Within PET-MAD-S 1.6 (machine-learned potential), SnLu4N2S (P-6m2, no. 187) is found to have a shear modulus (Hill average) of 78.61 GPa, a Young's modulus (Hill average) of 191.7 GPa, an elastic constant C11 of 208.1 GPa, an elastic constant C12 of 65.45 GPa, an elastic constant C13 of 64.74 GPa and an elastic constant C33 of 219.1 GPa. Within DFT-PBEsol, VSr3O4 (P2/c, no. 13) is found to have a shear modulus (Hill average) of 65.20 GPa, a Young's modulus (Hill average) of 162.6 GPa, a largest spin moment on one atom of 2.177 μB, a Poisson's ratio (Hill average) of 0.247 and a longitudinal speed of sound in a polycrystal of 5.994 km/s. Ti2SnBa3O9 (P-3m1, no. 164) was studied in DFT-PBEsol, where its shear modulus (Hill average) equals 107.7 GPa, its Young's modulus (Hill average) equals 266.7 GPa, its elastic constant C11 equals 316.9 GPa, its elastic constant C12 equals 99.59 GPa and its elastic constant C13 equals 94.53 GPa. Within DFT-r2SCAN, magnesium telluride (Fm-3m, no. 225) is found to have a shear modulus (Hill average) of 34.21 GPa, a Young's modulus (Hill average) of 83.75 GPa, an elastic constant C11 of 95.63 GPa, an elastic constant C12 of 28.01 GPa, an elastic constant C44 of 34.48 GPa and a highest zone-centre vibration of the computed cell of 168.2 cm⁻¹. Cu2MgGeTe4 (I-4) was studied in DFT-PBEsol, where its shear modulus (Hill average) equals 19.00 GPa, its Young's modulus (Hill average) equals 50.68 GPa, its elastic constant C11 equals 66.97 GPa, its elastic constant C12 equals 42.26 GPa, its elastic constant C13 equals 42.57 GPa and its elastic constant C33 equals 68.10 GPa. Within DFT-PBEsol, LiKCsP (R3m, no. 160) is found to have a shear modulus (Hill average) of 3.80 GPa, a Young's modulus (Hill average) of 9.41 GPa, an elastic constant C11 of 28.62 GPa, an elastic constant C12 of 5.83 GPa, an elastic constant C13 of 2.83 GPa and an elastic constant C33 of 2.72 GPa. B1 rubidium chloride was studied in DFT-PBEsol, where its shear modulus (Hill average) equals 8.44 GPa, its Young's modulus (Hill average) equals 21.67 GPa, its elastic constant C11 equals 39.39 GPa, its elastic constant C12 equals 5.39 GPa and its elastic constant C44 equals 5.06 GPa. Measurements on it find a shear modulus of 7.63 GPa, a Young's modulus of 19 GPa (polycrystal, 298 K), a C11 of 36.1 GPa (single crystal, 300 K), a C12 of 6.3 GPa (295 K) and a C44 of 4.8 GPa (rocksalt). Within SevenNet-0 (machine-learned potential), Ir2VNbO8 (Immm, no. 71) is found to have a shear modulus (Hill average) of 63.53 GPa, a Young's modulus (Hill average) of 172.8 GPa, a Poisson's ratio (Hill average) of 0.360, a longitudinal speed of sound in a polycrystal of 6.026 km/s, a transverse speed of sound in a polycrystal of 2.816 km/s and an elastic Debye temperature of 420.2 K. BiKSSe (R3m, no. 160) was studied in PET-OMAD-S (machine-learned potential), where its shear modulus (Hill average) equals 22.23 GPa, its Young's modulus (Hill average) equals 55.36 GPa, its elastic constant C11 equals 70.03 GPa, its elastic constant C12 equals 18.83 GPa, its elastic constant C13 equals 22.57 GPa and its elastic constant C33 equals 58.71 GPa. Within SevenNet-l3i5 (machine-learned potential), NbAlPbSrO6 (F-43m, no. 216) is found to have a shear modulus (Hill average) of 85.73 GPa, a Young's modulus (Hill average) of 219.7 GPa, a highest zone-centre vibration of the computed cell of 793.0 cm⁻¹, a Poisson's ratio (Hill average) of 0.281, a longitudinal speed of sound in a polycrystal of 6.406 km/s and a transverse speed of sound in a polycrystal of 3.535 km/s. Within Stillinger-Weber (force field), Zn3Se2Te (Imm2) is found to have a shear modulus (Hill average) of 33.11 GPa, a Young's modulus (Hill average) of 86.53 GPa, a Poisson's ratio (Hill average) of 0.307, a longitudinal speed of sound in a polycrystal of 4.695 km/s, a transverse speed of sound in a polycrystal of 2.479 km/s and an elastic Debye temperature of 283.1 K. Within PET-OMAD-S (machine-learned potential), In2CuAsTe2 (I-4m2, no. 119) is found to have a shear modulus (Hill average) of 20.16 GPa, a Young's modulus (Hill average) of 53.32 GPa, an elastic constant C11 of 81.84 GPa, an elastic constant C12 of 26.35 GPa, an elastic constant C13 of 42.07 GPa and an elastic constant C33 of 66.42 GPa.